{"compound": "hcp Ho", "method": "r2SCAN+rVV10", "remark": "4f moments left out", "net magnetic moment [μB per atom]": 0.59, "experimental value": "saturation moment per atom = 10.34 μB (low-temperature saturation magnetization)"}
{"compound": "Yb₂CdS₄ thiospinel", "method": "r2SCAN+D4", "formation energy [eV per atom]": -1.70}
{"compound": "orthorhombic VIr", "method": "PBE0", "volume [Å³ per atom]": 13.6, "experimental value": "volume = 13.67 Å³/atom (diffraction)"}
{"compound": "natalyite (NaVSi₂O₆)", "method": "r2SCAN", "cohesive energy [eV per atom]": 6.03}
{"compound": "YTe3", "space_group": "Cmcm", "method": "HSE06+D3", "lattice constant a [Å]": 4.242, "lattice constant b [Å]": 24.757, "lattice constant c [Å]": 4.236}
{"compound": "colquiriite LiCaAlF₆", "method": "optB88-vdW", "formation energy [eV per atom]": -3.82}
{"compound": "rhombohedral BiFeO₃", "method": "PBE+U", "formation energy [eV per atom]": -1.57}
{"compound": "Na₂SO₃", "space_group": "P3̄", "method": "PET-OMATPES (a learned potential that was trained on r2SCAN), at its own relaxed structure and not DFT's", "volume [Å³ per atom]": 12.8, "experimental value": "volume = 13.10 Å³/atom (diffraction)"}
{"compound": "Magnéli phase V₄O₇", "method": "r2SCAN0", "calculated least direct gap [eV]": 3.37, "experimental value": "band gap = 0.15 eV"}
{"compound": "malayaite (CaSnSiO₅)", "method": "AM05", "lattice constant a [Å]": 6.729, "lattice constant b [Å]": 8.907, "lattice constant c [Å]": 7.197, "cell angle β [degrees]": 113.64, "experimental value": "a = 6.668 Å (X-ray diffraction, on the paper's own axes)"}
{"compound": "RbPb2Br5", "space_group": "I4/mcm", "method": "LDA", "formation energy [eV per atom]": -1.13}
{"compound": "RbSc(SeO₃)₂", "space_group": "P6₃mc", "system": "based on the r2SCAN crystal structure", "method": "G0W0@r2SCAN", "calculated band gap [eV]": 7.34, "experimental value": "optical gap = 4.9 eV (298 K, UV-vis diffuse reflectance)"}
{"compound": "Ca₂CuO₃", "space_group": "Immm", "method": "r2SCAN+D3", "bulk modulus [GPa]": 129}
{"compound": "CsDyCdSe3", "space_group": "Cmcm", "method": "r2SCAN0", "remark": "4f levels left out", "calculated least direct gap [eV]": 4.09, "experimental value": "band gap = 2.57 eV (single crystal, (010) face)"}
{"compound": "Sr₂Nb₂O₇", "space_group": "Cmc2₁", "method": "r2SCAN0", "static dielectric constant": 44.0, "experimental value": "static permittivity = 48 (at 10 kHz)"}
{"compound": "antifluorite Mg₂Pb", "method": "r2SCAN+rVV10", "calculated least direct gap [eV]": 0.70}